First-principles data

Ca₂La₃Pb₃ [P6₃/mcm, no. 193] by DFT (r2SCAN) => largest atomic moment 0.09 μB, magnetisation 0.04 T, size of the spin polarisation at Fermi level 5 %, lead of parallel spins over the best other order 35 meV per magnetic atom
TlCuFe₂O₄ [C2/m, no. 12] by DFT (r2SCAN) => largest atomic moment 3.46 μB, magnetisation 0.00 T, lead of parallel spins over the best other order -441 meV per magnetic atom
FeNbSe₃ [P2₁/m, no. 11] by r2SCAN+rVV10 => largest atomic moment 2.79 μB, magnetisation 0.00 T, size of the spin polarisation at Fermi level 0.0 %, lead of parallel spins over the best other order -163 meV per magnetic atom
V₆O₁₃ [Cm, no. 8] by DFT (r2SCAN) => largest atomic moment 0.96 μB, lead of parallel spins over the best other order 31 meV per magnetic atom
NaFeF₃ [Pnma, no. 62] by DFT (r2SCAN) => largest atomic moment 3.38 μB, magnetisation 0.00 T, lead of parallel spins over the best other order -41 meV per magnetic atom; vs lab value: ordered moment 4.242 μB (for Fe, powder neutron diffraction)
NaPrMn₂O₆ [I4/mmm, no. 139] by DFT (r2SCAN) (remark: 4f moments left out) => largest atomic moment 2.38 μB, magnetisation 0.00 T, lead of parallel spins over the best other order -66.9 meV per magnetic atom
EuOCl [R3̄m, no. 166] by DFT (r2SCAN) => largest atomic moment 5.97 μB, magnetisation 1.11 T, lead of parallel spins over the best other order 0.0 meV per magnetic atom
Pa₃Pt₂CuP₃ [P6̄m2, no. 187] by DFT (r2SCAN) => largest atomic moment 0.41 μB, magnetisation 0.07 T, size of the spin polarisation at Fermi level 68 %
Tl₂MnCr₂O₆ [Pnma, no. 62] by r2SCAN+rVV10 => largest atomic moment 2.57 μB, magnetisation 0.00 T, lead of parallel spins over the best other order -18 meV per magnetic atom
MgMn₂N₂ [C2/m, no. 12] by r2SCAN+rVV10 => largest atomic moment 3.04 μB, magnetisation 0.00 T, size of the spin polarisation at Fermi level 0.0 %, lead of parallel spins over the best other order -1161 meV per magnetic atom
marcasite LiO₂ [Pnnm, no. 58] by DFT (r2SCAN) => largest atomic moment 0.27 μB, magnetisation 0.00 T, lead of parallel spins over the best other order -19 meV per magnetic atom
PdPO₄ [C2/c, no. 15] by DFT (r2SCAN) => largest atomic moment 0.56 μB, magnetisation 0.00 T, lead of parallel spins over the best other order -6 meV per magnetic atom
LiTcO3 [R3c] by DFT (r2SCAN) => largest atomic moment 0.92 μB, magnetisation 0.00 T, size of the spin polarisation at Fermi level 0.0 %, lead of parallel spins over the best other order -56 meV per magnetic atom
VSbO4 [P-421m] by DFT (r2SCAN) => largest atomic moment 1.50 μB, magnetisation 0.00 T, lead of parallel spins over the best other order -8 meV per magnetic atom
Fe₇Be₅Si₇ [I4mm, no. 107] by DFT (r2SCAN) => largest atomic moment 0.18 μB, magnetisation 0.01 T, size of the spin polarisation at Fermi level 76 %, lead of parallel spins over the best other order 0.0 meV per magnetic atom
MnSiO₂(OH)₂ [P2₁, no. 4] by DFT-PBE => largest atomic moment 3.92 μB, magnetisation 0.00 T, lead of parallel spins over the best other order -4 meV per magnetic atom
NaFe₂As₂ [I4/mmm, no. 139] by DFT (r2SCAN) => largest atomic moment 2.88 μB, magnetisation 0.00 T, size of the spin polarisation at Fermi level 0.0 %, lead of parallel spins over the best other order -212 meV per magnetic atom
Fe2PtGa [F-43m] by DFT (r2SCAN) => largest atomic moment 3.03 μB, magnetisation 1.22 T, size of the spin polarisation at Fermi level 30 %, lead of parallel spins over the best other order 149 meV per magnetic atom
UTaO₄ [R3̄m, no. 166] by r2SCAN+U (remark: the magnetic order is undecided) => largest atomic moment 2.26 μB, magnetisation 0.48 T, size of the spin polarisation at Fermi level 100 %, lead of parallel spins over the best other order 3 meV per magnetic atom
Li₂NbCoAs₂ [P4̄m2, no. 115] by DFT (r2SCAN) => largest atomic moment 1.61 μB, magnetisation 0.00 T, size of the spin polarisation at Fermi level 0.0 %, lead of parallel spins over the best other order -89 meV per magnetic atom
ScNi4Rh [F-43m] by DFT-PBEsol => largest atomic moment 0.37 μB, magnetisation 0.26 T, size of the spin polarisation at Fermi level 12 %, lead of parallel spins over the best other order 5 meV per magnetic atom
LiCoPO₄ [Pc, no. 7] by PBE+U => largest atomic moment 2.50 μB, magnetisation 0.00 T, lead of parallel spins over the best other order -2 meV per magnetic atom; vs lab value: LiCoPO4 (olivine, orthorhombic, Pnma): ordered moment 3.54 μB (single crystal, for Co, 2 K, single-crystal neutron diffraction), saturation moment per atom 0.5143 μB (along b, pulsed-field magnetization)
Y2Co17 [P63/mmc] by DFT (r2SCAN) => largest atomic moment 1.93 μB, magnetisation 1.39 T, size of the spin polarisation at Fermi level 67 %, lead of parallel spins over the best other order 90 meV per magnetic atom; vs lab value: saturation magnetisation 1.3 T (Th2Ni17 type, 298 K)
Cs₂KVF₆ [Fm3̄m, no. 225] by DFT-PBE => largest atomic moment 1.52 μB, magnetisation 0.12 T, lead of parallel spins over the best other order 0.0 meV per magnetic atom
Sr₂PbFeO₆ [I4/m, no. 87] by r2SCAN+U => largest atomic moment 3.33 μB, magnetisation 0.00 T, lead of parallel spins over the best other order -7 meV per magnetic atom
Pb₂Cu₂F₁₅ [P321, no. 150] by DFT (r2SCAN) => largest atomic moment 1.17 μB, magnetisation 0.00 T, size of the spin polarisation at Fermi level 0.0 %, lead of parallel spins over the best other order -84 meV per magnetic atom
Ni(ClO₂)(SeO₄) [P1̄, no. 2] by r2SCAN+U => largest atomic moment 1.68 μB, magnetisation 0.00 T, lead of parallel spins over the best other order -5 meV per magnetic atom
TiV2Sn [Fm-3m] by DFT (r2SCAN) => largest atomic moment 2.43 μB, magnetisation 0.00 T, lead of parallel spins over the best other order -551 meV per magnetic atom
Ba₂Fe₂O₃S₂ [R3̄c, no. 167] by DFT (r2SCAN) => largest atomic moment 3.44 μB, magnetisation 0.00 T, lead of parallel spins over the best other order -328 meV per magnetic atom
NbFe [Pm3̄m, no. 221] by DFT (r2SCAN) => largest atomic moment 1.85 μB, magnetisation 0.44 T, size of the spin polarisation at Fermi level 49 %, lead of parallel spins over the best other order 3 meV per magnetic atom
Cs₂SrFeZr₂F₁₄ [Amm2, no. 38] by r2SCAN+U (remark: the magnetic order is undecided) => largest atomic moment 3.56 μB, magnetisation 0.14 T, lead of parallel spins over the best other order 0.0 meV per magnetic atom
RbMgMnSb₂ [Cmme, no. 67] by DFT (r2SCAN) => largest atomic moment 4.11 μB, magnetisation 0.29 T, size of the spin polarisation at Fermi level 97 %, lead of parallel spins over the best other order 43 meV per magnetic atom